Q: What does DFT-PBEsol give for In2CS (space group P3m1)?
A: The E_form is 0.26 eV per atom.

Task: estimate the DFT-PBEsol result for Au5Sn (space group R32) (+1.6% (10-10) biaxial strain).
Answer: volume 18.1 Å^3/atom
Experimentally, unstrained Au5Sn (R32) has a volume of 17.88 Å³/atom (diffraction).

Task: estimate the DFT-PBEsol result for Na2ZnHfO4 (space group C2/m) (+3.6% shear strain between [010] and [100]).
Answer: lowest ω_opt(Γ) (< 0 if imaginary) 101.6 cm⁻¹

Task: estimate the DFT (LDA) result for Ga6PAs5 (space group P3m1).
Answer: harmonic average of the effective mass of holes over crystal directions 0.094 mₑ